formula	space group	case	experiment	method	remark	result
cubic SrHfO3	-	under an applied pressure of 9 GPa	-	BLYP	doubtful	directional harmonic mean hole mass ⟨1/mh*⟩⁻¹ 1.294 m_e
K2Ca2AsP	P4mm, no. 99	-	-	DFT-LDA	without LO-TO splitting	highest phonon wavenumber at q = 0 (without LO–TO splitting) 256 cm^-1
ThNi2	Fd-3m	-	ThNi2 (P6/mmm): volume 17.50 Å³/atom (diffraction)	r2SCAN+rVV10	-	atomic volume 15.8 Å³/atom
Sn3N4	P31c, no. 159	-	-	DFT-LDA	doubtful: the gap is so narrow that the bands may be inverted	directional harmonic mean hole mass ⟨1/mh*⟩⁻¹ 1.476 m_e
BiNiO3	R3c	spins ferromagnetic	BiNiO3 (P-1): ordered moment 1.76 μB (for Ni, 5 K, neutron powder diffraction)	r2SCAN meta-GGA	doubtful	largest single-site spin moment (m_max) 1.045 μB
Na3BaLuSe4	P-43m	+1% uniaxial strain along [001]	-	PET-MAD-S 1.6 (machine-learned potential)	-	atomic volume 33.1 Å³/atom
Ti2VPtSi4	Pm, no. 6	under an applied pressure of 4 GPa	-	DFT (PBE)	-	density of states N(E) averaged over approximately EF ± 0.2 eV 0.500 states/eV per atom
PtMoCSn	P3m1	at 12 GPa	-	DFT (PBEsol)	-	density of states N(E) averaged over approximately EF ± 0.2 eV 0.639 states/eV per atom
Y6ScGaN8	C2/m, no. 12	-	-	RPBE	-	directional harmonic mean hole mass ⟨1/mh*⟩⁻¹ 0.424 m_e
MgTiO3	P4mm, no. 99	-	MgTiO3 (geikielite, R-3): band gap 3.7 eV	HSE06 hybrid DFT	-	computed electronic band gap 4.65 eV
W6RuPt	P4/mmm, no. 123	-	-	DFT (PBE)	doubtful: it includes the strain energy of another functional's geometry	E_f 0.14 eV atom⁻¹
CaSn2ZnO4	P4mm	-	-	rev-vdW-DF2	-	a-axis length 3.965 Å; unit-cell edge length c 7.757 Å; ρ_calc 5.540 g/cm³; mean nearest-neighbour distance 2.156 Å
orthorhombic LaYO3	Pnma, no. 62	-	-	DFT (PBEsol)	-	atomic volume 14.9 Å³/atom
cubic SrTiO3	-	-0.75% (111) biaxial strain	unstrained SrTiO3 (Pm-3m): volume 11.91 Å³/atom (diffraction)	DFT (PBEsol)	-	atomic volume 11.7 Å³/atom
GeSi5N8	Pm	-1% uniaxial strain along [100]	-	HSE06@PBE	-	computed electronic band gap 5.42 eV
rock-salt HfN	-	-	volume 11.53 Å³/atom (diffraction)	DFT (PBEsol)	-	atomic volume 11.4 Å³/atom
SnZn2O3	Cmc21, no. 36	-	-	HSE06@PBE	-	computed electronic band gap 2.70 eV
Mn7Co	Cmmm, no. 65	-	-	DFT (PBE)	-	net magnetic moment μ 1.18 Bohr magnetons per atom
Ag3Sb	P63/mmc, no. 194	-	Ag3Sb (Pmm2): volume 18.69 Å³/atom (diffraction)	DFT (PBEsol)	-	atomic volume 20.2 Å³/atom
InCuTa2O6	R32, no. 155	lattice fixed to that of LiCuTa2O6	-	DFT (PBEsol)	-	DOS(EF) 0.053 states/eV per atom
V2NbTa2C5	Cm	+2.4% shear strain between [100] and [010]	-	DFT (PBE)	-	density of states N(E) averaged over approximately EF ± 0.2 eV 0.371 states/eV per atom; strain energy Es 4.646 meV per atom; stress in shear 5.775 GPa
NiAs-type NiBi	-	[0001] axis strained uniaxially by -1%	-	optB88-vdW	-	atomic volume 19.9 Å³/atom
Cd2MnO4	Fmmm, no. 69	-	-	r2SCAN meta-GGA	-	computed electronic band gap 0.75 eV
MgIn2SiO6	P-6m2, no. 187	lattice fixed to that of CdIn2SiO6	-	DFT-LDA	-	computed electronic band gap 0.00 eV
TiSe	P63/mmc, no. 194	-	a = 3.572, c = 6.205 Å (NiAs type)	DFT (PBEsol)	-	a-axis length 3.358 Å; unit-cell edge length c 6.754 Å; ρ_calc 6.388 g/cm³; mean nearest-neighbour distance 2.571 Å; shortest center-to-vertex distance in the Ti coordination polyhedron 2.571 Å; first-shell Ti bond distance (max.) 2.571 Å
GdYN2	P-6m2, no. 187	under an applied pressure of 5 GPa	-	DFT (PBEsol)	-	net magnetic moment μ 1.75 Bohr magnetons per atom
PdAuSn2	P-3m1, no. 164	[0001] axis strained uniaxially by -1.5%	-	PET-OMat-S (machine-learned potential)	-	strain energy Es 1.232 meV per atom; uniaxial stress (tension positive) -1.296 GPa
Mg2Zn2SSe3	P3m1, no. 156	-	-	PBE0@PBE	-	computed minimum direct band gap 3.650 eV
VFe2Sn	I4/mmm	+1.5% biaxial strain in the (100) plane	-	DFT (PBE)	-	unit-cell edge length c 5.947 Å; ρ_calc 8.403 g/cm³; mean nearest-neighbour distance 2.595 Å; shortest center-to-vertex distance in the V coordination polyhedron 2.590 Å; first-shell V bond distance (max.) 3.058 Å; lattice strain Δd/d0 of the (100) planes -1.167 %
MnCoPd3Ni3	P-4m2	+3% biaxial strain in the (100) plane	-	DFT (PBEsol)	-	density of states N(E) averaged over approximately EF ± 0.2 eV 1.153 states/eV per atom; electron spin polarization in an energy window around EF -63.63 %; largest single-site spin moment (m_max) 3.532 μB; strain energy Es 11.73 meV per atom; avg. in-plane stress (+ = tension) 4.710 GPa
TaNbFe4In2	R-3m, no. 166	-1.2% (0001) biaxial strain	-	PET-OMAD-S (machine-learned potential)	-	strain energy Es 4.885 meV per atom; avg. in-plane stress (+ = tension) -4.775 GPa
BaCaIrO4	I4mm, no. 107	-	-	DFT (PBE)	-	density of states N(E) averaged over approximately EF ± 0.2 eV 0.559 states/eV per atom